Computed values

formula & space group & case & functional & remark & result & observed \\
\hline
Cs$_2$Gd$_4$Cu$_4$S$_9$ & No. 12 & (101) slab & r2SCAN & - & surface energy 0.51 J m⁻² & - \\
MgZn$_2$Te$_3$ & No. 9 & - & r2SCAN+rVV10 & - & volume per atom 29.8 A^3/atom & - \\
MgCd$_2$Te$_3$ & No. 44 & (100) slab & r2SCAN+rVV10 & - & surface energy 0.41 J m⁻² & - \\
CsIn$_5$S$_8$ & No. 12 & - & HSE06 with spin-orbit coupling where it matters, at 300 K & - & valence-band DOS effective mass m$_d$* from HSE06 3.31 m₀ & - \\
ScMn$_2$Al$_5$ & No. 139 & - & r2SCAN & - & net spin moment 0.00 Bohr magnetons per atom & - \\
perovskite LuGaO3 & Pnma & - & HSE06 & - & static k value 19.3 & - \\
RhSnS & No. 14 & temperature: 300, mass of: S, mass: 75.0 & Boltzmann equation in r2SCAN, with S's mass set to 75 & - & orientation-averaged phonon thermal conductivity at 300 K from the Boltzmann transport equation using r²SCAN and a modified mass for one element 11.77 W/m-K; largest principal value of the r2SCAN BTE lattice thermal conductivity tensor at 300 K with the mass of one element artificially altered 11.93 W/m-K; r2SCAN BTE phonon thermal conductivity κ$_{ph}$ in the direction of poorest heat conduction at 300 K, with one element assigned a different mass 11.50 W/m-K; r2SCAN-BTE phonon thermal conductivity anisotropy factor (highest/lowest direction) at 300 K after changing the atomic mass of one element 1.04; r2SCAN BTE isotope-pure κ$_{ph}$ at T = 300 K, averaged over directions, with one element assigned a different mass 12.11 W/m-K; mean relative phonon linewidth at 300 K (BTE, r2SCAN, one element's mass changed) 0.48 % & - \\
ordered Mg$_{1.5}$Hg$_{0.5}$Au & No. 123 & - & r2SCAN & - & volume per atom 18.5 A^3/atom & - \\
Ga$_4$SiSb$_2$Te & No. 121 & (102) slab & r2SCAN+rVV10 & - & ionization potential (IP) 4.86 eV & - \\
Ti$_5$Sn$_2$ & No. 166 & - & r2SCAN & - & bulk modulus B$_0$ 106 GPa & - \\
AgV$_3$O$_8$ & No. 11 & - & r2SCAN, of the electrons alone, at long wavelengths & - & Δn 0.438; index of refraction (n) 2.478 & - \\
Nb$_2$SnC MAX phase & No. 194 & - & r2SCAN & - & formation energy from the elements -0.49 eV/atom & - \\
Zn$_2$Te$_3$O$_8$ & No. 15 & - & TASK & - & theoretical energy gap 4.60 eV & band gap 3.75 eV (single crystal, optical absorption) \\
ZnNiP$_4$O$_{12}$ & No. 15 & (11-2) slab & r2SCAN+U & may be polar & surface energy 0.86 J m⁻² & - \\
Tm$_2$Ta$_3$Ge$_4$ & No. 14 & - & r2SCAN & - & energy width of the hyperbolic regime 0.00 eV; C*$_{ab}$ 3; L* 74; CIELAB a* 2; color coordinate b* 3; plasma energy (minimum over polarisation directions) 2.49 eV & - \\
Sr$_4$CaGe$_3$ & No. 140 & - & r2SCAN & - & current spin polarisation (positive for majority spin) 0.00 %; minimum plasma frequency over all directions 0.46 eV; largest principal plasma frequency 0.46 eV; electron mean free path–resistivity product λρ_0 702.9 10⁻¹⁶ Ω m²; ρλ figure of merit along the optimum axis 680.0 10⁻¹⁶ Ω m²; highest ρλ among the transport axes 715.0 10⁻¹⁶ Ω m² & - \\
Zn$_3$TcZr$_4$ & P4/mmm & - & r2SCAN & - & G-modulus 58 GPa; Young's modulus (Y) 151 GPa & - \\
BiZrO4 & P-1 & - & r2SCAN & - & maximum directional lattice thermal conductivity at 300 K from the Boltzmann transport equation with r2SCAN 2.50 W/m-K & - \\
TiSnO$_4$ & No. 113 & temperature: 300, grain: 20 & Boltzmann equation in r2SCAN & - & r2SCAN BTE lattice thermal conductivity at 300 K, averaged over x, y and z 7.72 W/m-K; r2SCAN BTE phonon thermal conductivity κ$_{ph}$ in the direction of poorest heat conduction at 300 K 7.38 W/m-K; lattice thermal conductivity anisotropy ratio κ$_{max}$/κ$_{min}$ at 300 K (BTE, r2SCAN) 1.07; average phonon linewidth-to-frequency ratio at 300 K from the Boltzmann transport equation with r2SCAN 3.45 %; relative coherence contribution to the lattice thermal conductivity at 300 K (BTE, r2SCAN) 8.98 %; r2SCAN orientationally averaged lattice thermal conductivity κ$_{lat}$ for 20 nm grains at 300 K 3.97 W/m-K & - \\
ordered Sn$_{0.125}$Ge$_{0.875}$Te & No. 160 & - & r2SCAN+rVV10 & - & static k value 82.6 & - \\
ordered MgSn$_{0.5}$Ge$_{0.5}$N$_2$ & No. 31 & - & AMSET without the carriers' screening of phonons (r2SCAN's bands fitted to HSE06's, with spin-orbit coupling) & - & electron mobility at 300 K (AMSET) 727 cm2/V·s; (S²σ)_max (n-type, T = 300 K, AMSET) 4.0 μW/(cm K²); Seebeck coefficient calculated with AMSET at 300 K and an electron concentration of 10¹⁹ cm⁻³ -103 μV K⁻¹; zT_max (n-type, 300 K, assumed κ$_{lat}$) 0.12; electron drift mobility along the second-best axis at T = 300 K from AMSET 663 cm2/V·s; 1/τ$_{POP}$ (electrons, pure crystal, 300 K) 7.0 per ps & - \\
ScCu$_2$P$_2$ & No. 164 & (10-13) slab & r2SCAN & - & surface energy 0.94 J m⁻² & - \\
In$_2$TiO$_5$ & No. 62 & - & HSE06 & - & theoretical minimum direct band gap 3.71 eV; theoretical fundamental gap including spin–orbit effects 3.69 eV & - \\
NiSi$_3$P$_4$ & No. 121 & - & r2SCAN & - & attenuation length at a wavelength of 30.4 nm from time-dependent DFT 117.5 nm; attenuation length at a wavelength of 58.4 nm from time-dependent DFT 24.9 nm; reflectance at a wavelength of 30.4 nm from time-dependent density functional theory 0.26 %; reflectance at a wavelength of 58.4 nm from time-dependent density functional theory 12.6 %; attenuation length at λ = 30.4 nm normalized to its value at λ = 58.4 nm 4.7 & - \\
chalcopyrite MgGeSb$_2$ & - & - & r2SCAN+rVV10 & - & formation energy from the elements -0.11 eV/atom & - \\
alpha-Bi2O2(SeO3) & Aem2 & gap: HSE06, wavelength: 589, thickness: 500 & r2SCAN with spin-orbit coupling, by independent particles and with the shift to HSE06's gap, at 589 nm & - & refractive index n at 589 nm with SOC (below the direct band gap) 2.28; birefringence at 589 nm (if below the direct band gap, with SOC) 0.098 & - \\
Mg$_2$ZnS$_3$ & No. 36 & temperature: 300, mass of: Mg, mass: 65.4 & Boltzmann equation in the hybrid HSE06, with Mg's mass set to 65.4 & - & relative coherence contribution to the lattice thermal conductivity at 300 K (BTE, HSE06, mass of one element modified) 1.00 %; 4ph share of the total scattering rate of heat-carrying phonons at 300 K (HSE06 phonon BTE, mass substitution on one element) 17.0 %; median mean free path for heat conduction at 300 K from the phonon Boltzmann equation with HSE06 and a modified mass for one element 244.7 nm; κ$_L$ along a at 300 K (HSE06 BTE, one element's mass changed) 21.70 W/m-K; HSE06 phonon thermal conductivity in the b direction at 300 K from Boltzmann transport theory with one element's mass artificially altered 24.03 W/m-K; c-axis κ$_L$ at 300 K (HSE06, phonon BTE, one element's mass modified) 23.01 W/m-K & - \\
SrNi4O8 & R-3m & - & r2SCAN+U & - & crystallographic density D$_x$ 4.50 g/cc; energy relative to competing phases 38 meV atom⁻¹ & - \\
ThRu$_2$Ge$_2$ & No. 139 & - & r2SCAN & - & energy width of the hyperbolic regime 0.00 eV; C*$_{ab}$ 3; L* 73; CIELAB a* -1; color coordinate b* 3; plasma energy (minimum over polarisation directions) 3.33 eV & - \\
BaGe$_2$O$_5$ & No. 14 & - & r2SCANh & - & theoretical minimum direct band gap 4.47 eV; theoretical fundamental gap including spin–orbit effects 4.38 eV; crystallographic density D$_x$ 5.34 g/cc; energy relative to competing phases 55 meV atom⁻¹ & - \\
Nb$_3$Rh & No. 223 & - & r2SCAN & - & crystallographic density D$_x$ 9.29 g/cc; energy relative to competing phases -28 meV atom⁻¹; cohesion energy 6.50 eV/atom; density of states at the Fermi energy 0.56 per eV per atom & - \\
NiTiF$_6$ & No. 148 & - & HSE06 & - & theoretical minimum direct band gap 5.01 eV & - \\